formula & symmetry & case & theory & remark & result & observed \\
\hline
In4GaP3As2 & Imm2 & - & r2SCAN & - & median energy of the optical transitions 4.218 eV & - \\
Ag$_{2}$Bi$_{2}$CuFr$_{3}$ & C2/m & C2/m atomic arrangement with 33% mixed pairs & PET-MAD-S 1.6 (machine-learned potential) & - & volume 39.1 Å³/atom & - \\
cadmium dolomite (C$_{2}$CdMgO$_{6}$) & - & uniaxial [11-20] strain of -3% & r2SCAN & - & volume 10.2 Å³/atom & unstrained C2CdMgO6 (R-3): volume = 10.30 Å³/atom (diffraction) \\
Cu$_{2}$HgS$_{2}$Se$_{2}$Sn & P1 & - & r2SCAN & - & formation energy -0.35 eV/atom & - \\
paramontroseite vanadium(IV) oxide & - & uniaxial [001] strain of +2% & HSE06 & - & largest spin moment on one atom 0.817 μB & - \\
indium sesquitelluride (In$_{2}$Te$_{3}$) & Imm2 & - & rVV10 & - & formation energy -0.27 eV/atom & In2Te3 (ZnS type, F-43m): formation enthalpy = -199 kJ/mol (298 K) \\
CsErO$_{2}$ & R-3m & lattice fixed to that of CsScO$_{2}$ & TASK & - & largest spin moment on one atom 2.898 μB & - \\
FNa$_{2}$S$_{2}$V & C2/m & - & optPBE-vdW & - & net magnetic moment 0.00 μB/atom & - \\
Cu$_{2}$NiTi & P2$_{1}$/m & +1% (001) biaxial strain, out-of-plane dimension fixed & r2SCAN & - & mean distance to the nearest neighbour 2.474 Å; shortest distance from Ni to its first shell of neighbours 2.419 Å; longest distance from Ni to its first shell of neighbours 2.854 Å & - \\
Al$_{5}$Pt$_{3}$ & C2/m & - & EAM (force field) & doubtful: it relaxed to a cell whose proportions differ from the given one's by over 8% & volume 15.3 Å³/atom & - \\
Co$_{3}$MoNiSi$_{7}$ & Pmm2 & - & PET-OMat-S (machine-learned potential) & - & formation energy -0.36 eV/atom & - \\
AuIn & Pnma & +3.6% strain along [100], no Poisson relaxation & MACE-MPA-0 (machine-learned potential) & - & energy relative to the unstrained cell 6.238 meV/atom; uniaxial stress, positive in tension 2.390 GPa & - \\
CoMnNi$_{2}$Pt$_{2}$ & P2 & - & PBEsol & - & formation energy -0.07 eV/atom & - \\
CdMg$_{2}$O$_{4}$Zn & P1 & P1 ordering & vdW-DF & doubtful: it includes the strain energy of another functional's geometry & formation energy -2.07 eV/atom & - \\
Sb$_{3}$ScSe$_{4}$Te$_{2}$ & Cm & uniaxial [010] strain of -2% & HSE06+D3 & - & computed band gap 0.95 eV & - \\
potassium monouranate (K$_{2}$UO$_{4}$) & I4/mmm & biaxially strained by +1% in the (100) plane & MACE-MPA-0 (machine-learned potential) & - & volume 18.7 Å³/atom & unstrained K2UO4 (I4/mmm): volume = 17.62 Å³/atom (diffraction) \\
GaI$_{6}$W & F-43m & - & WC & - & volume 39.4 Å³/atom & - \\
RhZn$_{7}$ & Fm-3m & - & MACE-MPA-0 (machine-learned potential) & without LO-TO splitting & highest zone-center phonon frequency 186 cm-1 & - \\
Al$_{2}$In$_{2}$P$_{3}$Sb & R3m & - & PBEsol & - & formation energy -0.23 eV/atom & - \\
chromium disilicide (CrSi$_{2}$) & P4/mmm & - & WC & not the ground state & density of states within about 0.2 eV of the Fermi level 0.593 states/eV per atom; mean Fermi velocity 3.209 10⁵ m/s; spin polarisation near the Fermi level -22.86 %; largest spin moment on one atom 1.371 μB & - \\
Cd$_{2}$Si & Fm-3m & - & RPA@r2SCAN & - & formation energy 0.25 eV/atom & - \\
C$_{2}$N$_{2}$O$_{6}$S$_{2}$ & C2/c & at p = 1.5 GPa & rVV10 & - & mean electron effective mass 2.69 m_e & - \\
AgLiP$_{2}$Sr$_{2}$ & Pmmn & - & PBEsol & - & computed band gap 0.68 eV & - \\
AsGa$_{3}$InSb$_{3}$ & R3m & uniaxial [11-20] strain of -3% & HSE06 & - & computed band gap 0.45 eV & - \\
Ca3SeO6 & R-3 & - & WC & - & hole mass (harmonic mean over directions) 2.215 m_e & - \\
Hf$_{5}$S$_{2}$Se$_{4}$Te$_{4}$ & P3m1 & - & HSE06+D3(BJ) & - & computed band gap 0.00 eV & - \\
CoPSe$_{4}$ & C2/m & - & HSE06 & - & computed band gap 0.37 eV & - \\
Al$_{2}$GaMn & P6$_{3}$/mmc & spin spiral with a rotation angle of 90° & LDA & doubtful & energy relative to the parallel start 8.089 meV per Mn atom & - \\
C$_{10}$H$_{8}$Br$_{2}$I$_{2}$Sb$_{2}$Pt & P-1 & - & r2SCAN+D3(BJ) & - & formation energy 0.05 eV/atom & - \\
CoPd$_{6}$Si$_{7}$ & P4/mmm & - & PBEsol & - & lowest optical phonon at the zone centre (negative if imaginary) 31.43 cm⁻¹ & - \\
rock-salt gallium monophosphide & Fm-3m & - & PET-MAD-S 1.6 (machine-learned potential) & - & shear modulus (Hill average) 54.72 GPa; Young's modulus (Hill average) 138.3 GPa; elastic constant C11 182.2 GPa; elastic constant C12 55.45 GPa; elastic constant C44 49.62 GPa; Poisson's ratio (Hill average) 0.264 & GaP (F-43m): shear modulus = 56.5 GPa, Poisson's ratio = 0.31 (single crystal); GaP (zincblende, F-43m): Young's modulus = 142.9 GPa (isotropic polycrystal average) \\
NbV5C2As2 & Amm2 & - & PET-OMat-S (machine-learned potential) & without LO-TO splitting & highest zone-center phonon frequency 735 cm-1 & - \\